{"compound": "Cu2O", "space_group": "Pn-3m", "system": "Pt substituting for Cu, 1 in 16", "method": "vdW-DF-cx", "remark": "doubtful: it includes the strain energy of another functional's geometry", "substitution energy [eV]": 0.99}
{"compound": "Sc8Nb12Ge11As", "space_group": "Imm2", "method": "SG4", "density of states within about 0.4 eV of the Fermi level [states/eV per atom]": 0.544}
{"compound": "Mo2VO6(0 0 1) surface", "space_group": "P42/mnm", "system": "12.5 Å film", "method": "BEEF-vdW", "remark": "doubtful: it includes the strain energy of another functional's geometry", "surface energy [J/m2]": 1.26}
{"compound": "ordered Ta0.8Nb0.2W(1 1 0) surface", "space_group": "P4/mmm", "system": "9.1 Å film", "method": "DFT-PBEsol", "work function [eV]": 4.81}
{"compound": "Ga4SiO8(0 0 1) surface", "space_group": "C2/m", "system": "15.1 Å film", "method": "HISS", "remark": "doubtful: it includes the strain energy of another functional's geometry", "surface energy [J/m2]": 1.60}
{"compound": "Hf5Ti2C7", "space_group": "P-1", "system": "Na-on-Hf substitution (site 3 of 3), 1 in 10", "method": "r2SCAN+D3(BJ)", "substitution energy [eV]": 7.20}
{"compound": "Zr5Sb3P", "space_group": "P63/mcm", "system": "neutral P vacancy, 36-atom cell, from the pure elements", "method": "DFT-r2SCAN", "formation energy [eV]": 1.61}
{"compound": "Zn4P6N12O", "space_group": "I-43m", "method": "MS1", "theoretical widest gap near the Fermi level [eV]": 3.500, "theoretical gap between filled and empty levels [eV]": 3.500}
{"compound": "sinoite (Si2N2O)", "system": "Mo-on-Si substitution, 1 in 24", "method": "DFT-r2SCAN", "remark": "doubtful: two programs disagree under PBEsol", "largest spin moment on one atom [μB]": 1.058}
{"compound": "WP2", "space_group": "Cmc21", "system": "Al substituting for W, 1 in 12", "method": "DFT-PBEsol", "substitution energy [eV]": 2.09}
{"compound": "Ti3TaN", "space_group": "Pm-3m", "system": "C-on-N substitution, 1 in 8", "method": "DFT-PBEsol", "substitution energy [eV]": 2.51}
{"compound": "Pd8AuZn2", "space_group": "Immm", "system": "Ni-on-Zn substitution, 1 in 6", "method": "DFT-PBEsol", "density of states within about 0.4 eV of the Fermi level [states/eV per atom]": 1.049, "spin polarisation near the Fermi level [%]": -9.36, "net spin moment of the cell [μB]": 2.344, "largest spin moment on one atom [μB]": 0.899}
{"compound": "Sc4NiPt3Cu4Sn4", "space_group": "P-43m", "method": "DFT-PBEsol", "reflectance at 589 nm [%]": 55.79, "extinction coefficient at 589 nm": 3.222, "refractive index at 193 nm": 1.532, "extinction coefficient at 193 nm": 2.451}
{"compound": "monoclinic Ba2BiTaO6", "system": "Sr-on-Ba substitution, 1 in 8", "method": "DD-r2SCANH+SOC", "theoretical widest gap near the Fermi level [eV]": 3.759, "theoretical gap between filled and empty levels [eV]": 3.759, "experiment": "Ba2BiTaO6 (R-3): band gap 3.2 eV (film, 40 nm, optical absorption)"}
{"compound": "Sc2AuAl3", "space_group": "R-3m", "system": "neutral C interstitial defect, 24-atom cell", "method": "DFT-PBEsol", "density of states within about 0.4 eV of the Fermi level [states/eV per atom]": 0.594}
{"compound": "YRh6Si4", "space_group": "P-6m2", "method": "HISS", "density of states within about 0.4 eV of the Fermi level [states/eV per atom]": 0.264}
{"compound": "Pb3Se2Te", "space_group": "P-3m1", "system": "neutral Pb vacancy (next to 6 Se), 24-atom cell, from the pure elements", "method": "DFT-PBEsol", "formation energy [eV]": 2.16}
{"compound": "WRhPt14", "space_group": "P4/mmm", "system": "neutral Pt vacancy (site 4 of 5), 32-atom cell", "method": "DFT-PBEsol", "density of states within about 0.4 eV of the Fermi level [states/eV per atom]": 1.143}
{"compound": "KCaSbI6(11-20) surface", "space_group": "P312", "system": "11.8 Å film", "method": "MACE-MPA-0+D3(BJ) (machine-learned potential)", "surface energy [J/m2]": 0.24}
{"compound": "SnZrO3", "space_group": "R-3", "system": "sheet, 1 layer", "method": "DFT-HSE06", "theoretical band gap [eV]": 4.15}
{"compound": "SrCa2WN4", "space_group": "Pmn21", "system": "Ba-on-Sr substitution, 1 in 4", "method": "DFT-r2SCAN", "theoretical widest gap near the Fermi level [eV]": 3.071, "theoretical gap between filled and empty levels [eV]": 3.071}
{"compound": "SnZrGe2O7", "space_group": "C2", "system": "neutral Sn interstitial, 33-atom cell, from the pure elements", "method": "DFT-HSE06", "formation energy [eV]": 3.94}
{"compound": "CaAuAs", "space_group": "P63mc", "system": "neutral As antisite on the Au site, 24-atom cell, from the pure elements", "method": "DFT-HSE06", "remark": "doubtful: it includes the strain energy of another functional's geometry", "formation energy [eV]": 1.69}
{"compound": "2H-WTe2", "system": "Ni-on-W substitution, 1 in 8", "method": "r2SCAN+rVV10", "remark": "doubtful: the moment doesn't fit the electron count, so bands are partly filled on this k-mesh", "net spin moment of the cell [μB]": 1.111, "largest spin moment on one atom [μB]": 0.454}
{"compound": "Sr2SiO4(1 1 0) surface", "space_group": "P21/m", "system": "7.7 Å film", "method": "DFT-HSE06", "theoretical smallest direct gap [eV]": 3.777}
{"compound": "Cs2MgBr4(1 0 0) surface", "space_group": "I4/mmm", "system": "8.0 Å film", "method": "r2SCAN+SOC", "electron affinity [eV]": 1.63}
{"compound": "Ta2WTiC4", "space_group": "I-4m2", "method": "PET-MAD-S 1.6 (machine-learned potential)", "bulk modulus [GPa]": 269}
{"compound": "sodalite-type Ca4Al6O13", "system": "S-on-O substitution (3-fold site), 7.69% S", "method": "MGGAC", "theoretical widest gap near the Fermi level [eV]": 4.166, "theoretical gap between filled and empty levels [eV]": 4.166}
{"compound": "1T-TiS2", "system": "Pt-on-Ti substitution, 1 in 9", "method": "DFT-HSE06", "remark": "doubtful: it includes the strain energy of another functional's geometry", "substitution energy [eV]": 3.56}
{"compound": "YCuO3", "space_group": "Pbcm", "method": "DFT-PBEsol", "hole mass (harmonic mean over directions) [m_e]": 1.210, "shear modulus (Hill average) [GPa]": 65.00, "Young's modulus (Hill average) [GPa]": 169.2, "Poisson's ratio (Hill average)": 0.301, "longitudinal speed of sound in a polycrystal [km/s]": 6.393}
{"compound": "Mn3FeB4", "space_group": "Pm", "method": "DFT-HSE06", "theoretical band gap [eV]": 0.00}
{"compound": "CaP3", "system": "film, in (110) orientation,, about 11 Å thick", "method": "rMS-RPBEl", "density of states within about 0.2 eV of the Fermi level [states/eV per atom]": 0.402}